Simulation summary

We ran PET-OMat-S+D3(BJ) (machine-learned potential) on rhombohedral ordered HgSe<sub>0.5</sub>Te<sub>0.5</sub> (R3m) and found that its V/N is 32.3 Å3/atom.

When stannite-type CZTSe (+1.6% isotropic strain within the (001) plane) is calculated with SevenNet-0 (machine-learned potential), the V/N is 24.1 Å3/atom. In experiments on unstrained Cu2ZnSnSe4 (I-42m), the volume is 22.93 Å³/atom (diffraction).

We ran PET-OMat-S (machine-learned potential) on beta-MnO2 (P42/mnm) and found that its V/N is 9.8 Å3/atom. As measured, it has a volume of 9.24 Å³/atom (diffraction).

When monoclinic AgAuK<sub>4</sub>PSb (Cm) is calculated with PBEsol, the V/N is 30.2 Å3/atom.